{"compound": "cubic antiperovskite Ni3ZnN", "method": "revPBE", "DOS within ~0.2 eV of EF [states/eV per atom]": 0.699}
{"compound": "WMoIrPt intermetallic", "space_group": "Pmm2", "method": "DFT (r2SCAN)", "DOS within ~0.2 eV of EF [states/eV per atom]": 0.473, "mean Fermi velocity ⟨vF⟩ [10⁵ m/s]": 5.718}
{"compound": "CoAu2Ag intermetallic", "space_group": "C2/m", "system": "-0.8% uniaxial strain along [100]", "method": "revPBE", "DOS within ~0.2 eV of EF [states/eV per atom]": 0.923, "mean Fermi velocity ⟨vF⟩ [10⁵ m/s]": 2.906, "spin polarisation near the Fermi level [%]": -70.74, "maximum spin magnetic moment on a single atom [μB]": 1.806}
{"compound": "MnFePd6 intermetallic", "space_group": "P4/mmm", "system": "on the lattice of MnFeNi6", "method": "DFT (PBE)", "DOS within ~0.2 eV of EF [states/eV per atom]": 0.640, "spin polarisation near the Fermi level [%]": -4.66, "maximum spin magnetic moment on a single atom [μB]": 3.459}
{"compound": "TaRu2Al intermetallic", "space_group": "P4/mmm", "method": "DFT (PBE)", "DOS within ~0.2 eV of EF [states/eV per atom]": 0.234, "mean Fermi velocity ⟨vF⟩ [10⁵ m/s]": 4.618}
{"compound": "CrB-type VB", "space_group": "Cmcm", "system": "+1.5% biaxial strain in the (001) plane", "method": "SCAN", "DOS within ~0.2 eV of EF [states/eV per atom]": 0.297, "mean Fermi velocity ⟨vF⟩ [10⁵ m/s]": 3.949}
{"compound": "B2 AgMg", "space_group": "Pm-3m", "system": "on the lattice of AgCd", "method": "DFT (PBEsol)", "DOS within ~0.2 eV of EF [states/eV per atom]": 0.278, "mean Fermi velocity ⟨vF⟩ [10⁵ m/s]": 12.73}
{"compound": "monoclinic TiO", "method": "WC", "DOS within ~0.2 eV of EF [states/eV per atom]": 0.387}
{"compound": "ZnSe (zinc selenide)", "space_group": "Fm-3m", "method": "PBE+D3(BJ)", "DOS within ~0.2 eV of EF [states/eV per atom]": 0.275, "mean Fermi velocity ⟨vF⟩ [10⁵ m/s]": 4.989, "G_VRH [GPa]": 39.39, "Hill Young's modulus EH [GPa]": 101.6, "energy difference ΔE with respect to the wurtzite phase [meV per atom]": 228.8, "Poisson's ratio (Hill)": 0.289, "expt.": "ZnSe (F-43m): shear modulus 29.1 GPa, Young's modulus 75.4 GPa (polycrystal, ultrasonic pulse-echo overlap), Poisson's ratio 0.28 (polycrystal, CVD)"}
{"compound": "PtPdSi4 (platinum palladium silicide)", "space_group": "R-3m", "method": "DFT (PBE)", "DOS within ~0.2 eV of EF [states/eV per atom]": 0.458}
{"compound": "Au", "space_group": "Fm-3m", "method": "PBE+D3", "DOS within ~0.2 eV of EF [states/eV per atom]": 0.286, "mean Fermi velocity ⟨vF⟩ [10⁵ m/s]": 13.30, "G_VRH [GPa]": 19.31, "Hill Young's modulus EH [GPa]": 55.68, "Poisson's ratio (Hill)": 0.442, "polycrystalline longitudinal sound velocity [km s⁻¹]": 3.110, "expt.": "shear modulus 27 GPa (polycrystal, pure, annealed), Young's modulus 78.5 GPa (fcc, hard-drawn metal), Poisson's ratio 0.42 (fcc, as drawn), longitudinal speed of sound 3.24 km/s (approximate)"}
{"compound": "AuBiTe2", "space_group": "R3m", "method": "DFT (PBE)", "DOS within ~0.2 eV of EF [states/eV per atom]": 0.575, "mean Fermi velocity ⟨vF⟩ [10⁵ m/s]": 6.597}